r2SCAN meta-GGA predicts that Zr2Cu2In in P4/mbm has a heat of formation of -0.32 eV/atom.

r2SCAN meta-GGA predicts that triclinic AgTaO3 in P-1 has a high-frequency dielectric constant ε_∞ of 5.14, a frequency of the lowest Γ-point optical mode of 21 cm^-1, a highest zone-centre vibrational frequency including the LO shift of 830 cm^-1 and a mean infrared-active phonon frequency of 69 cm^-1.

r2SCAN meta-GGA predicts that tetragonal LuMgPd2 in P4/mmm has an atomic volume of 17.9 Å^3/atom.

an independent-particle absorption spectrum (r²SCAN+rVV10, shifted to HSE06's gap) gives orthorhombic Zn2InSi2As5 in C2221 a birefringence at 589 nm of 0.055, a n at 589 nm of 3.85 and a calculated absorption onset offset E_onset − E_g of 0.07 eV.

r2SCAN meta-GGA gives tetragonal Rb3AuGa8 in I-4m2 a crystal density of 5.68 g/cm3, a formation energy with respect to competing phases of 7 meV/atom, a cohesive energy of the solid of 2.61 eV/atom and a N(E_F) of 0.21 per eV per atom.

r2SCAN meta-GGA gives CrTh2TiN6 in R3 a high-frequency dielectric constant ε_∞ of 15.89, a frequency of the lowest Γ-point optical mode of 113 cm^-1 and a highest zone-centre vibrational frequency including the LO shift of 855 cm^-1.

DFT (PBEsol) gives ThCr2Si2-type LaIr2Si2 a room-temperature resistivity of 21.9 μΩ·cm.

r²SCAN+rVV10 gives monoclinic Be2GeF6 in C2 a total magnetic moment per atom of 0.00 μ_B/atom.

r²SCAN+rVV10 gives trigonal Hg3Mo3Te2Se4 in P321 (non-spin-polarized) a crystal density of 8.46 g/cm3 and a cohesive energy of the solid of 3.43 eV/atom.

r2SCAN meta-GGA gives orthorhombic LiZn5 in Cmmm a total magnetic moment per atom of 0.00 μ_B/atom.

HSE06 hybrid DFT predicts that orthorhombic Rb2AgVS4 in Fddd has a calculated E_g^dir of 2.48 eV.

HSE06 hybrid DFT gives NaTa(BO3)2 in P-3 a high-frequency dielectric constant ε_∞ of 2.70, a frequency of the lowest Γ-point optical mode of 94 cm^-1 and a highest zone-centre vibrational frequency including the LO shift of 1467 cm^-1.

r²SCAN+rVV10 gives BaGe in Cmcm an atomic volume of 32.4 Å^3/atom. In experiments on it, the volume is 32.45 Å³/atom (diffraction).

r2SCAN meta-GGA predicts that orthorhombic CaTc4P2 in Cmmm has a transport spin polarisation P_t (negative for minority spin) of 0.0 %.

r2SCAN meta-GGA gives trigonal CaAlSn in P3m1 a heat of formation of -0.41 eV/atom.

HSE06 hybrid DFT predicts that trigonal PbMnTeI2 in P3m1 has a calculated E_g^dir of 2.43 eV.

r²SCAN, of the electrons alone, at long wavelengths predicts that tetragonal CsAuSe2 in P4/mbm has a double refraction of 1.171 and an index of refraction of 2.582.

PBEsol, of the electrons alone, at long wavelengths gives Ca2Pb7F18 in P42/mnm an index of refraction of 1.787 and a double refraction of 0.000.

r2SCAN meta-GGA predicts that trigonal Ti2CH in P3m1 (remark: metallic, and in good metals electrons carry most of the heat) has a Debye velocity v_D of 5.43 km s⁻¹, a max. P-wave velocity V_P over all directions of 9.39 km s⁻¹, a speed of the slowest acoustic mode in its slowest direction of 3.89 km s⁻¹, an acoustic impedance Z (polycrystal) of 37.5 MRayl and a Cahill–Watson–Pohl κ_L,min at T = 300 K of 1.55 W m-1 K-1.

r2SCAN meta-GGA predicts that trigonal Ac2Cu in P-3m1 has an atomic volume of 36.0 Å^3/atom.

DFT (PBEsol) gives hexagonal LaMgZn in P-62m an ω_log of 9.8 meV, a defect-free London length λ_L of 107 nm, a coherence length ξ of the defect-free superconductor of 173 nm, a superconducting gap variation over the Fermi surface of 33 % and a product λ⟨ω²⟩ of EPC constant and mean square phonon frequency of 82 meV².

DFT (PBEsol) predicts that tetragonal Na4AuCd in I422 has a heat of formation of -0.14 eV/atom.

r2SCAN meta-GGA gives orthorhombic W2O3(BO3)2 in Pba2 a heat of formation of -2.35 eV/atom.

rev-vdW-DF2 predicts that rhombohedral MgIBr in R3m has a heat of formation of -1.29 eV/atom.

r2SCAN meta-GGA gives orthorhombic HgCd2PoSe2 in Imm2 a total magnetic moment per atom of 0.00 μ_B/atom.

PBEsol, Reuss's bound at 300 K predicts that orthorhombic BaNb2O6 in Pbam has a Reuss-averaged bulk modulus at 300 K (PBEsol) of 110.1 GPa.

r²SCAN+rVV10 gives Ag3I5 in C2 a heat of formation of -0.18 eV/atom.

r²SCAN+rVV10, averaged at 300 K gives Cs2Hg3Sn2S8 in P-1 a mean hole effective mass m_h* of 1.62 mₑ.

DFT (PBEsol) predicts that trigonal Mg4Hg3P2 in P-3m1 has an atomic volume of 19.8 Å^3/atom.

DFT-LDA gives tetragonal NaAlSnS4 in I-4 an atomic volume of 23.7 Å^3/atom.

r2SCAN meta-GGA gives tetragonal MoSi in P4/nmm an atomic volume of 13.9 Å^3/atom.

an optimally tuned hybrid with spin-orbit coupling predicts that triclinic PdMo2O7 in P1 has a calculated VBM–CBM gap of 4.25 eV.